First-principles data

* sulfur (C2/c, #15), P = 6 GPa: HSE06+D3 volume 19.6 Å³ per atom [measured: S (C2/c) at ambient pressure: volume = 25.31 Å³/atom (163 K, diffraction)]
* hexagonal close-packed ruthenium: MACE-MPA-0 (machine-learned potential) volume 13.9 Å³ per atom [measured: volume = 13.57 Å³/atom (diffraction)]
* Ni2Pt7 (Fmmm, #69): EAM (force field) volume 14.0 Å³ per atom
* In2Ga4Te5Se (Cm, #8), biaxially strained by +1.5% in the (010) plane: PET-MAD-S 1.6+D3(BJ) (machine-learned potential) volume 31.8 Å³ per atom
* MgHg2Te3 (P-3m1, #164): MACE-MPA-0 (machine-learned potential) volume 28.9 Å³ per atom
* ordered In0.5Ga0.25Al0.25N (Amm2, #38), under uniaxial strain of -0.5% in the [100] direction: PET-OMat-S+D3(BJ) (machine-learned potential) volume 13.1 Å³ per atom
* La4IrO7 (C2/m), at 2 GPa: r2SCAN meta-GGA volume 15.3 Å³ per atom
* Hf3Nb4N7 (C2/m, #12): r2SCAN+SOC volume 11.2 Å³ per atom
* Mo6C5 (C2/m, #12): SG4 volume 11.0 Å³ per atom
* CuAgSn (R-3m): r2SCAN meta-GGA volume 19.3 Å³ per atom
* MgPb3S4 (R-3m): PET-OMAD-S (machine-learned potential) volume 23.6 Å³ per atom
* BeHg3S4 (P-43m): MACE-MPA-0 (machine-learned potential) volume 23.1 Å³ per atom